DFT results

Calculations on LaThN2I in #11 (at p = 2 GPa) with GGA-PBEsol (remark: without LO-TO splitting) yield a maximum zone-center phonon frequency (no LO-TO splitting) of 604 cm^-1.
Calculations on ZrZnGa2 in P4/mmm (at 1.5 GPa) with HSE06 (remark: without LO-TO splitting) yield a maximum zone-center phonon frequency (no LO-TO splitting) of 246 cm^-1.
With PET-OMAD-S (machine-learned potential), we obtain for magnesium zirconium oxide (Mg2ZrO4) in #74 (remark: without LO-TO splitting) a maximum zone-center phonon frequency (no LO-TO splitting) of 653 cm^-1.
With PET-OMat-S+D3(BJ) (machine-learned potential), we obtain for calcium sodium sulfide (CaNa2S2) in #164 (remark: without LO-TO splitting) a maximum zone-center phonon frequency (no LO-TO splitting) of 259 cm^-1.
In experiments on CaCO3 (calcite, R-3c), the highest zone-centre phonon is 1440 cm⁻¹ (powder, film, micro-Raman). Calculations on calcite CaCO3 in #167 with r²SCAN (remark: without LO-TO splitting) yield a maximum zone-center phonon frequency (no LO-TO splitting) of 1444 cm^-1.
With GGA-PBEsol, we obtain for NbMo3 in Fm-3m (remark: without LO-TO splitting) a maximum zone-center phonon frequency (no LO-TO splitting) of 249 cm^-1.
Calculations on the Cr-Co-Zn compound Cr3Co4Zn in #166 with r²SCAN (remark: without LO-TO splitting) yield a maximum zone-center phonon frequency (no LO-TO splitting) of 283 cm^-1.
Calculations on the Hf-Ti-Cu compound HfTiCu in #129 with GGA-PBEsol (remark: without LO-TO splitting) yield a maximum zone-center phonon frequency (no LO-TO splitting) of 292 cm^-1.
With HSE06, we obtain for MgSc2ZrO in P4/mmm (remark: without LO-TO splitting) a maximum zone-center phonon frequency (no LO-TO splitting) of 454 cm^-1.
Calculations on M'-type GdTaO4 (under biaxial strain of -2% in the (001) plane) with GGA-PBEsol (remark: without LO-TO splitting) yield a maximum zone-center phonon frequency (no LO-TO splitting) of 809 cm^-1.
With MACE-MPA-0 (machine-learned potential), we obtain for the Ta-Nb-Fe compound TaNbFe in #74 (remark: without LO-TO splitting) a maximum zone-center phonon frequency (no LO-TO splitting) of 293 cm^-1.
Measurements on unstrained NbS2 (3-layer polytype, R3m) find a highest zone-centre phonon of 450 cm⁻¹ (Raman spectroscopy). Calculations on 3R-NbS2 in R3m (+0.5% biaxial strain in the (0001) plane) with GFN1-xTB (tight binding) (remark: doubtful: it relaxed to a cell whose proportions differ from the given one's by over 8%; without LO-TO splitting) yield a maximum zone-center phonon frequency (no LO-TO splitting) of 336 cm^-1.